First-principles data

[MACE-MPA-0 (machine-learned potential)] CrMnO4 (Cmmm, No. 65), at 5 GPa: volume per atom = 9.6 Å³ per atom [experimental value: CrMnO4 (Cmcm) at ambient pressure: volume 12.84 Å³/atom (298 K, diffraction)]
[GGA-PBE] Cu (Fm-3m): volume per atom = 11.9 Å³ per atom [experimental value: volume 11.50 Å³/atom (diffraction)]
[r²SCAN] tetragonal cesium superoxide (I4/mmm, No. 139), -3.6% biaxial strain in the (001) plane: volume per atom = 21.6 Å³ per atom [experimental value: unstrained CsO2 (I4/mmm): volume 24.55 Å³/atom (diffraction)]
[WC] Ga3AlP3As (Cm, No. 8), -1.5% uniaxial strain along [010]: volume per atom = 21.0 Å³ per atom
[PET-OMat-S (machine-learned potential)] LuBiAl2O6 (P4/mmm, No. 123), at 6 GPa: volume per atom = 10.1 Å³ per atom
[GGA-PBEsol] CoAgCu3 (I4mm), -0.8% biaxial strain in the (001) plane: volume per atom = 12.2 Å³ per atom
[GGA-PBEsol] rock-salt InAs (Fm-3m), -0.8% uniaxial strain along [110]: volume per atom = 22.5 Å³ per atom [experimental value: unstrained InAs (F-43m): volume 27.79 Å³/atom (diffraction)]
[GGA-PBE] TiWSn4 (Fdd2), +1.5% biaxial strain in the (001) plane: volume per atom = 22.4 Å³ per atom
[r²SCAN] AlIn2GaO6 (R3): volume per atom = 10.8 Å³ per atom
[GGA-PBE] Heusler Ni2CuSn: volume per atom = 13.4 Å³ per atom [experimental value: volume 13.05 Å³/atom (diffraction)]
[PET-OMat-S (machine-learned potential)] zinc-blende GaN (F-43m): volume per atom = 11.8 Å³ per atom [experimental value: GaN (P63mc): volume 11.52 Å³/atom (diffraction)]
[CHGNet 0.3.0 (machine-learned potential)] zirconium dioxide (ZrO2) (P4_2/nmc, No. 137), +1.2% biaxial strain in the (001) plane: volume per atom = 11.9 Å³ per atom [experimental value: unstrained ZrO2 (P42/nmc): volume 11.13 Å³/atom (diffraction)]
[rVV10] CdZnO2 (P4mm, No. 99): volume per atom = 14.1 Å³ per atom
[GGA-PBEsol] fluorite-type lutetium dihydride (Fm-3m, No. 225), -3% biaxial strain in the (001) plane: volume per atom = 9.9 Å³ per atom [experimental value: unstrained LuH2 (Fm-3m): volume 10.62 Å³/atom (diffraction)]
[MACE-MPA-0 (machine-learned potential)] iron triantimonide (FeSb3) (Im-3, No. 204), -2.4% uniaxial strain along [111]: volume per atom = 23.6 Å³ per atom
[MACE-MPA-0+D3(BJ) (machine-learned potential)] MnReS4 (P-1), -2.25% uniaxial strain along [001]: volume per atom = 17.3 Å³ per atom
[GGA-PBEsol] W2MoSi6 (C222): volume per atom = 13.3 Å³ per atom
[r²SCAN] Hf2N2O (I4/mmm, No. 139): volume per atom = 17.1 Å³ per atom
[MACE-MPA-0 (machine-learned potential)] YAl2BN4 (P3m1): volume per atom = 11.5 Å³ per atom
[SevenNet-l3i5 (machine-learned potential)] PZT 50/50 (Pb2ZrTiO6) (P4/mmm, No. 123), at 3 GPa: volume per atom = 13.5 Å³ per atom
[DFT-LDA] ZnPbO2 (P4mm, No. 99) (remark: doubtful: it relaxed to a cell whose proportions differ from the given one's by over 8%): volume per atom = 14.6 Å³ per atom
[PW91] Ca2TiSiO6 (Fm-3m, No. 225): volume per atom = 10.5 Å³ per atom [experimental value: volume 10.17 Å³/atom (diffraction)]
[GGA-PBEsol] GeSc2Se2Te2 (I-4m2, No. 119), at 3 GPa: volume per atom = 24.3 Å³ per atom
[PET-OMat-S (machine-learned potential)] Ru5PdGe2Si (Amm2, No. 38), at 3 GPa: volume per atom = 14.2 Å³ per atom
[GGA-PBE] Sc2AlN3 (I4/mmm, No. 139), +1.2% biaxial strain in the (110) plane: volume per atom = 10.8 Å³ per atom
[GGA-PBE] GeZr2O6 (Immm): volume per atom = 10.6 Å³ per atom
[GGA-PBE] Fe3In2 (R-3m): volume per atom = 16.2 Å³ per atom
[PET-OMat-S (machine-learned potential)] BaFe2PbO6 (P4/mmm, No. 123): volume per atom = 12.6 Å³ per atom
[GGA-PBEsol] LaScNiO4 (I4mm, No. 107), at 4 GPa: volume per atom = 11.4 Å³ per atom
[PET-OMat-S (machine-learned potential)] In2GaAsSb2 (P3m1, No. 156): volume per atom = 32.1 Å³ per atom
[rSCAN] LaGa6 (Pm-3m, No. 221): volume per atom = 28.5 Å³ per atom
[PBE+D3] Si3P4 (P6_3/m, No. 176), at 2 GPa: volume per atom = 21.1 Å³ per atom